First-principles data

Task: estimate the DFT-r2SCAN result for PdGe (space group P2₁3) (at 10 GPa).
Answer: length of lattice vector a 4.903 Å, ρ 10.09 g/cm^3, average nearest-neighbor distance 2.602 Å, smallest first-neighbour distance of palladium 2.602 Å, largest Pd–ligand distance in the first coordination shell 3.030 Å and dilatation ΔV/V -6.222 %

Task: estimate the DFT-r2SCAN result for β-Ta2H (space group C222).
Answer: length of lattice vector a 3.427 Å, b-axis lattice constant 4.742 Å, cell parameter along the c axis 4.763 Å, ρ 15.57 g/cm^3 and average nearest-neighbor distance 1.929 Å
When Ta2H (C222) is measured, a = 3.359, c = 3.398 Å (β, pseudo-cubic cell, gamma 90.5 deg, on the paper's own axes).

Q: What does DFT-r2SCAN give for TaNiCo₄ (space group F4̄3m)?
A: The length of lattice vector a is 6.587 Å, the ρ is 11.05 g/cm^3 and the average nearest-neighbor distance is 2.462 Å.

Task: estimate the r2SCAN+D3(BJ) result for Lu₂CCl₂ (space group R3̄m).
Answer: length of lattice vector a 3.579 Å, cell parameter along the c axis 27.12 Å, ρ 7.167 g/cm^3, average nearest-neighbor distance 2.536 Å, smallest first-neighbour distance of carbon 2.435 Å and largest C–ligand distance in the first coordination shell 2.435 Å
When it is measured, a = 3.602, c = 27.16 Å (3R).

Q: What does DFT-r2SCAN give for In₂NP (space group P3m1) (+0.75% biaxial strain in the (0001) plane)?
A: The length of lattice vector a is 3.881 Å, the cell parameter along the c axis is 12.57 Å, the ρ is 5.560 g/cm^3, the average nearest-neighbor distance is 2.297 Å, the smallest first-neighbour distance of nitrogen is 2.152 Å and the largest N–ligand distance in the first coordination shell is 2.303 Å.

Task: estimate the r2SCAN+D3(BJ) result for AgNCO (space group Cmcm) (-2% biaxial strain in the (100) plane).
Answer: length of lattice vector a 3.927 Å, b-axis lattice constant 10.70 Å, cell parameter along the c axis 5.706 Å, ρ 4.151 g/cm^3, average nearest-neighbor distance 1.433 Å and smallest first-neighbour distance of oxygen 1.230 Å
Experimentally, AgNCO (Cmcm) has a = 3.88, b = 10.752, c = 5.804 Å (crystal structure redetermination, on the paper's own axes). Experimentally, unstrained AgNCO (orthorhombic, Cmcm) has a density of 4.107 g/cm³ (single crystal, X-ray density, X-ray diffraction).

Q: What does DFT-PBEsol give for MnZn₃N (space group P4/mmm)?
A: The length of lattice vector a is 4.081 Å, the cell parameter along the c axis is 3.818 Å, the ρ is 6.922 g/cm^3, the average nearest-neighbor distance is 2.139 Å and the mean Mn–neighbor distance (2 nearest neighbors) is 1.909 Å.

Q: What does DFT-r2SCAN give for In₂GaAlN₄ (space group P4̄2m) (-2% biaxial strain in the (001) plane)?
A: The length of lattice vector a is 4.597 Å, the cell parameter along the c axis is 4.870 Å, the ρ is 6.169 g/cm^3, the average nearest-neighbor distance is 1.968 Å, the smallest first-neighbour distance of aluminum is 1.901 Å and the largest Al–ligand distance in the first coordination shell is 1.901 Å.

Q: What does DFT-HSE06 give for La₂S₃ (space group Pnma)?
A: The length of lattice vector a is 7.596 Å, the b-axis lattice constant is 4.147 Å, the cell parameter along the c axis is 15.87 Å, the ρ is 4.970 g/cm^3, the average nearest-neighbor distance is 2.883 Å and the mean S–neighbor distance (5 nearest neighbors) is 2.982 Å.
In experiments on La2S3 (Pnma), a = 7.66, b = 4.22, c = 15.95 Å (diffraction, on the paper's own axes) and the density is 5 g/cm³ (orthorhombic).

Q: What does DFT-HSE06 give for KNa₂P (space group Pmmn) (-0.75% biaxial strain in the (001) plane)?
A: The length of lattice vector a is 4.886 Å, the b-axis lattice constant is 6.397 Å, the cell parameter along the c axis is 7.146 Å, the ρ is 1.726 g/cm^3, the average nearest-neighbor distance is 3.056 Å and the smallest first-neighbour distance of phosphorus is 2.933 Å.

Task: estimate the DFT-HSE06 result for Sr₆SnPbNF (space group F4̄3m).
Answer: length of lattice vector a 10.48 Å, ρ 5.109 g/cm^3 and average nearest-neighbor distance 2.780 Å

Q: What does DFT-HSE06 give for wurtzite-stannite Cu₂CdSiSe₄ (+2% uniaxial strain along [100])?
A: The length of lattice vector a is 8.205 Å, the b-axis lattice constant is 6.804 Å, the cell parameter along the c axis is 6.571 Å, the ρ is 5.283 g/cm^3, the average nearest-neighbor distance is 2.374 Å and the smallest first-neighbour distance of silicon is 2.290 Å.

Task: estimate the DFT-r2SCAN result for RuPdO₄ (space group Cmmm).
Answer: length of lattice vector a 6.333 Å, b-axis lattice constant 6.381 Å, cell parameter along the c axis 3.152 Å, ρ 7.080 g/cm^3, average nearest-neighbor distance 1.931 Å and mean Pd–neighbor distance (6 nearest neighbors) 2.019 Å

Q: What does DFT-r2SCAN give for Sc₄AuZn₃ (space group P4/mmm)?
A: The length of lattice vector a is 4.729 Å, the cell parameter along the c axis is 6.671 Å, the ρ is 6.378 g/cm^3 and the average nearest-neighbor distance is 2.889 Å.

Task: estimate the DFT-PBEsol result for Heusler LiIrGa₂.
Answer: length of lattice vector a 6.016 Å, ρ 10.33 g/cm^3 and average nearest-neighbor distance 2.605 Å
Experiment gives it a = 6.032 Å (295 K, powder X-ray diffraction).

Task: estimate the DFT-r2SCAN result for Ti₃Pt₃Ge₂Si (space group I4̄m2).
Answer: length of lattice vector a 4.185 Å, cell parameter along the c axis 17.77 Å, ρ 9.626 g/cm^3 and average nearest-neighbor distance 2.555 Å